Computed values

According to r2SCAN+SOC, monoclinic Au2Ge2BiSb in Pm (+1% uniaxial strain along [001]) has a volume of 23 Å³/atom.
At the optB88-vdW level, L12 MnNi3 in Pm-3m (+1.6% biaxial strain in the (001) plane) shows a volume of 11 Å³/atom. As measured, unstrained MnNi3 (Pm-3m) has a volume of 11.60 Å³/atom (diffraction).
According to SevenNet-l3i5 (machine-learned potential), trigonal AlBPSb in P3m1 (+1% biaxial strain in the (0001) plane) has a volume of 20 Å³/atom.
At the DFT-HSE06 level, MoSi2-type Au2Al in I4/mmm (+0.5% biaxial strain in the (001) plane) shows a volume of 16 Å³/atom.
According to N12, ZrNbZn in I4mm has a volume of 18 Å³/atom.
At the GFN1-xTB (tight binding) level, rhombohedral Ge3Sn6C in R3m (at 6 GPa) shows a volume of 24 Å³/atom.
At the DFT-r2SCAN level, monoclinic aluminum orthoniobate (-1.5% uniaxial strain along [010]) shows a volume of 12 Å³/atom.
According to OFR2, tetragonal Ga2PN in P4/mmm (+2.4% biaxial strain in the (001) plane) has a volume of 14 Å³/atom.